{"formula": "AsPTe3", "sg": "C2/m", "xc": "PET-MAD-S 1.6+D3(BJ) (machine-learned potential)", "Hill shear modulus [GPa]": 19.38, "polycrystalline Young's modulus (Hill) [GPa]": 49.37, "Γ-point frequency of the computational cell's topmost phonon branch [cm-1]": 259.1, "Poisson's ratio from the Hill-averaged bulk and shear moduli": 0.274}
{"formula": "RbBrF2", "sg": "R-3m", "case": "(11-20) surface, 9.1 Å film", "xc": "HSE06", "electron affinity (EA) [eV]": 2.33}
{"formula": "Rb2N3I", "sg": "P4/mbm, tetragonal", "case": "(100) slab, 12.4 Å film", "xc": "MS1", "electron affinity (EA) [eV]": 0.92}
{"formula": "Ni4Au3", "sg": "I4/mmm", "xc": "PBEsol+DMFT", "largest screened d-shell local moment in the paramagnetic phase [Bohr magnetons]": 0.416, "maximum instantaneous local moment of a d shell [Bohr magnetons]": 1.030, "quasiparticle mass enhancement": 2.724}
{"formula": "tetragonal magnesium fluoride", "xc": "PET-OMat-S+D3(BJ) (machine-learned potential)", "V/N [A^3/atom]": 11.1, "expt.": "volume 10.73 Å³/atom (diffraction)"}
{"formula": "Al2CoTeO8", "sg": "Cmmm, orthorhombic", "case": "(010) slab, 9.5 Å film", "xc": "HSE12s", "remark": "doubtful: it includes the strain energy of another functional's geometry", "surface energy per unit area [J m⁻²]": 0.65}
{"formula": "ordered SrZn0.75Hg0.25O2", "sg": "R-3m, rhombohedral", "xc": "MACE-MPA-0+D3(BJ) (machine-learned potential)", "incompressibility [GPa]": 63}
{"formula": "Rh2LaSbAs", "sg": "P4/nmm, tetragonal", "xc": "MS1", "remark": "doubtful: it includes the strain energy of another functional's geometry", "formation enthalpy [eV/atom]": -1.04}